Crystal & Symmetry & Case & Theory & Remark & Result & observed \\
\hline
hexagonal intermetallic AgGa & P-6m2, #187 & - & PBE+D3(BJ) & doubtful & density of states within about 0.2 eV of the Fermi level 0.251 states/eV per atom & - \\
cubic Ti4CN3 & Pm-3m, #221 & - & PBEsol & - & formation energy -1.73 eV per atom & - \\
trigonal intermetallic Pt2Al3 & P-3m1, #164 & - & PBEsol & - & resistivity from phonons at 300 K (in the basal plane) 5.267 μΩ cm; resistivity from phonons at 300 K (along c) 9.378 μΩ cm; electron-phonon coupling constant λ 0.168; electrons' mean free path at 300 K 29.46 nm & - \\
tetragonal intermetallic NbRhCoAl & P4mm, #99 & - & PBEsol & - & density of states within about 0.2 eV of the Fermi level 0.653 states/eV per atom; mean Fermi velocity 4.270 10⁵ m/s; shear modulus (Hill average) 103.7 GPa; Young's modulus (Hill average) 268.8 GPa; elastic constant C11 354.9 GPa; elastic constant C12 131.4 GPa & - \\
tetragonal ordered Cd0.5Hg0.5Te & P-4m2, #115 & - & PBE & - & energy of mixing from CdTe and HgTe in the F-43m structure 4.611 meV/atom & - \\
L12 LaSn3 & - & - & PBEsol & - & bulk modulus 64 GPa & bulk modulus 51.5 GPa (295 K, from elastic constants of the neutron phonon dispersion) \\
chalcopyrite CuGaTe2 & I-42d & - & PBEsol & - & hole mass (harmonic mean over directions) 0.115 m_e; shear modulus (Hill average) 26.58 GPa; Young's modulus (Hill average) 68.88 GPa; elastic constant C11 79.38 GPa; elastic constant C12 45.02 GPa & Young's modulus 60.4 GPa (chalcopyrite, ultrasound); CuGaTe2 (I-42d): hole mass 0.65 m_e (powder, doped, 300 K, density-of-states mass from measured Seebeck and Hall data) \\
orthorhombic ordered Mg0.5Zn0.5S0.5Se0.5 & Pmm2, #25 & +1.6% biaxial strain in the (010) plane & GLLB-SC & - & hole mass (harmonic mean over directions) 0.506 m_e & - \\
tetragonal intermetallic NaBi & P4/mmm, #123 & - & PBEsol & - & volume 27.7 Å³ per atom & - \\
TiTaRu2 & P4/mmm & - & PET-OMat-S (machine-learned potential) & - & volume 15.3 Å³ per atom & - \\
gamma-TiAl & P4/mmm, #123 & -1.5% biaxial strain in the (001) plane & MEAM (force field) & - & volume 16.3 Å³ per atom & - \\
orthorhombic Al3PN2 & Cmc21, #36 & - & PET-OMat-S (machine-learned potential) & - & formation energy -1.05 eV per atom & - \\
alpha-LiAlO2 & R-3m & -0.8% biaxial strain in the (11-20) plane & rigid-ion Morse (force field) & - & volume 7.9 Å³ per atom & unstrained LiAlO2 (P41212): volume 10.52 Å³/atom (diffraction) \\
AlCl3 & R-3c & - & PBEsol & doubtful & Poisson's ratio (Hill average) 0.177 & - \\
rhombohedral SiTaC2 & R-3m, #166 & - & PBEsol & - & lowest optical phonon at the zone centre (negative if imaginary) 159.8 cm⁻¹; resistivity from phonons at 300 K (in the basal plane) 18.28 μΩ cm; resistivity from phonons at 300 K (along c) 14.36 μΩ cm; electron-phonon coupling constant λ 0.510; electrons' mean free path at 300 K 6.963 nm & - \\
rhombohedral ordered In0.5Al0.5N & R-3m, #166 & - & HSE06@PBE & - & calculated smallest direct gap 3.518 eV & In0.5Al0.5N (alloy, wurtzite, P63mc): optical gap 2.56 eV (film, sputtered on sapphire, degenerate n-type 10^20-10^21 cm-3, Burstein-Moss shifted) \\
Sr2SO & P4/mmm & - & PET-OMAD-S+D3(BJ) (machine-learned potential) & - & volume 21.6 Å³ per atom & - \\
cubic calcium magnesium sulfide (Ca3MgS4) & Pm-3m, #221 & - & PET-MAD-S 1.6 (machine-learned potential) & - & energy of mixing from CaS and MgS in the Fm-3m structure 52.55 meV/atom & - \\
Li & Im-3m & - & PET-MAD-S 1.6 (machine-learned potential) & - & volume 21.4 Å³ per atom & volume 21.61 Å³/atom (293 K, diffraction) \\
SnSi3 & P-4m2 & on the lattice of GeSi3 & PBE & doubtful & density of states within about 0.2 eV of the Fermi level 0.023 states/eV per atom & - \\
tetragonal cesium sodium sulfide (CsNaS) & P4/nmm, #129 & at 1.5 GPa & PBEsol & - & volume 27.7 Å³ per atom & CsNaS (P4/nmm) at ambient pressure: volume 30.43 Å³/atom (diffraction) \\
wurtzite BP & - & - & PBEsol & - & elastic Debye temperature 1066 K & BP (sphalerite, F-43m): Debye temperature 980 K (approximate, low-temperature form) \\
cubic magnesium silver bismuth antimonide (Mg4Ag4BiSb3) & P-43m, #215 & - & PBEsol & - & volume 23.0 Å³ per atom & - \\
tetragonal ordered ZnS0.5Te0.5 & P-4m2, #115 & - & HSE06 & - & calculated smallest direct gap 1.925 eV & - \\